VAl(11-20) in P-6m2, #187 (5.5 Å thick film) was studied in PBEsol, where its workfunction equals 4.13 eV.
GaAs(110) (6.0 Å thick film) was studied in HSE06, where its theoretical Eg (direct) equals 1.520 eV. As measured, bulk GaAs (F-43m) has a band gap of 1.43 eV (bulk).
Within GFN1-xTB (tight binding), zinc-blende SiSn is found to have an isotropic shear modulus μ (Hill approximation) of 23.57 GPa, an isotropic Young's modulus in the Voigt–Reuss–Hill (VRH) scheme of 62.93 GPa, a C11 of 85.28 GPa, a C12 of 52.73 GPa, a C44 of 30.21 GPa and a VRH Poisson's ratio of 0.335.
Within PBE, neutral Cu at an interstitial site (Cu_i) in Ga4As3P in P-43m, #215 (32-atom simulation cell) is found to have a largest displacement of a host atom of 0.065 Å.
Within LDA, Al4GaSb5(11-20) in R3m, #160 (6.6 Å thick film) is found to have an electron affinity of 4.83 eV.
Within revPBE, AlGaO3 in R32, #155 is found to have a ΔHf of -2.20 eV atom⁻¹.
Within PBEsol, Sn substituting for Al (Sn_Al) in 211 MAX phase AlV2C (1 in every 8 substituted) is found to have an electronic density of states near the Fermi level (within about 0.4 eV) of 0.568 states/eV per atom.
The neutral O vacancy (VO) (site 5 of 6) in ZnMg5O6 in Cm, #8 (36-atom simulation cell) was studied in PBEsol, where its average displacement of first-nearest-neighbor atoms away from the defect site equals 0.024 Å and its largest displacement of a host atom equals 0.066 Å.
Ga substituting for Si in ScInSi2O7 in C2 (1 in 6) was studied in PBEsol, where its a-axis length equals 6.495 Å, its lattice constant b equals 8.709 Å, its cell length c equals 4.807 Å, its avg. dopant–NN distance (4 neighbors) equals 1.828 Å and its ΔV_atom/V_atom equals 2.377 %.
Pb substituting for In (PbIn) (site 3 of 3) in GaIn3N4 in Pm, #6 (doped with 8.33% lead) was studied in PBE, where its a-axis length equals 5.691 Å, its lattice constant b equals 3.491 Å, its cell length c equals 6.069 Å, its avg. dopant–NN distance (4 neighbors) equals 2.239 Å and its ΔV_atom/V_atom equals 1.418 %.
A sheet of PtPdSe2S2 in Pc (2 layers) was studied in LDA, where its ionization potential equals 5.30 eV.
Within rSCAN, A-type Lu2O3(0001) in P-3m1, #164 (11.4 Å thick film) is found to have an ionization potential of 6.81 eV.
Cd6S4TeSe in Cm, #8 was studied in PET-MAD-S 1.6 (machine-learned potential), where its isotropic shear modulus μ (Hill approximation) equals 29.81 GPa, its isotropic Young's modulus in the Voigt–Reuss–Hill (VRH) scheme equals 77.24 GPa, its highest Γ-point phonon frequency of the simulation cell equals 252.5 cm-1, its VRH Poisson's ratio equals 0.296, its polycrystalline longitudinal sound velocity equals 4.023 km/s and its transverse wave speed cT in a polycrystalline solid equals 2.167 km/s.
The neutral O vacancy (VO) in KO3Cl phase II (45-atom supercell, elemental reference states) was studied in r2SCAN+D3(BJ) (remark: doubtful: it includes the strain energy of another functional's geometry), where its ΔEf equals 1.19 eV.
Se substituting for S (SeS) (site 2 of 6) in ZnHgS2 in P3m1, #156 (1 in every 18 substituted) was studied in PBE, where its a-axis length equals 4.036 Å, its cell length c equals 20.08 Å, its avg. dopant–NN distance (4 neighbors) equals 2.597 Å and its ΔV_atom/V_atom equals 0.799 %.
Sb substituting for Se (SbSe) (next to 3 W) in SnWSe4 in P-6m2, #187 (doped with 6.25% antimony) was studied in rev-vdW-DF2 (remark: doubtful: the average over energy may be far from the value at the Fermi level itself, and can even change the other way), where its electronic density of states near the Fermi level (within about 0.4 eV) equals 0.336 states/eV per atom.
Within MACE-MPA-0+D3(BJ) (machine-learned potential), the neutral O vacancy (VO) (4-fold site) in SnSiO4 in Cmmm, #65 (24-atom supercell, elemental reference states) is found to have a ΔEf of 3.92 eV.
The neutral C vacancy (VC) in cubic NbC (32-atom simulation cell) was studied in WC, where its electronic density of states near the Fermi level (within about 0.4 eV) equals 0.383 states/eV per atom.
Within PBE, the neutral Cl vacancy (VCl) (next to 6 K) in K3CsCl4 in Pm-3m, #221 (32-atom simulation cell) is found to have an average displacement of first-nearest-neighbor atoms away from the defect site of 0.084 Å and a largest displacement of a host atom of 0.084 Å.
Within AM05, N substituting for C (NC) in rock-salt TiC (1 in every 16 substituted) is found to have an electronic density of states near the Fermi level (within about 0.4 eV) of 0.172 states/eV per atom.
Within PBE, Al4Ni3 in C2/m, #12 is found to have a ΔHf of -0.38 eV atom⁻¹.
half-Heusler SnPtMn in F-43m, #216 was studied in r²SCAN, where its electronic density of states near the Fermi level (within about 0.4 eV) equals 0.514 states/eV per atom, its spin polarization P close to the Fermi level equals -18.96 % and its largest local spin magnetic moment μ_spin equals 4.073 μ_B. When SnPtMn (F-43m) is measured, the ordered moment is 3.52 μB (cubic half-Heusler, for Mn, 2 K, powder neutron diffraction).
InAg(11-20) in P-6m2, #187 (11.1 Å thick film) was studied in PBEsol, where its γ_surf equals 0.58 J/m2.
Within HSE06@PBE, a two-dimensional crystal of Mo2SSe3 in Cm, #8 (2L) is found to have a theoretical Eg (direct) of 1.788 eV.
A (100) thin film of SnO2 (approximately 7 Å thick, with S on the outermost O sites) was studied in PBE0@PBE, where its theoretical energy gap equals 1.77 eV.
Zn substituting for Al (ZnAl) (site 2 of 2) in D022 Al3Nb in I4/mmm, #139 (1 in every 27 substituted) was studied in PBEsol, where its substitution energy E_sub equals 0.43 eV.
A sheet of InTaS2Se2 in Pm (2 layers) was studied in vdW-DF-cx (remark: doubtful: the smearing may have much effect on the result), where its electron affinity equals 5.71 eV.
Within PET-OMat-S+D3(BJ) (machine-learned potential), TaP2(100) in C2/m, #12 (11.6 Å thick film) is found to have a γ_surf of 2.74 J/m2.
Ag4SeTe(010) in Pc, #7 (8.7 Å thick film) was studied in SCAN, where its theoretical Eg (direct) equals 0.729 eV.
A neutral C interstitial in Ge3C in P2/m (32-atom cell, Ge-rich) was studied in r²SCAN, where its ΔEf equals -1.03 eV.
Within LDA, HgCd5S5Se in P31m, #157 is found to have a ΔHf of -0.66 eV atom⁻¹.
Within PET-OMat-S (machine-learned potential), body-centered tetragonal In(001) (6.8 Å thick film) is found to have a γ_surf of 0.32 J/m2. When In (I4/mmm) is measured, the mean surface energy is 0.674 J/m² (high temperature, near melting point).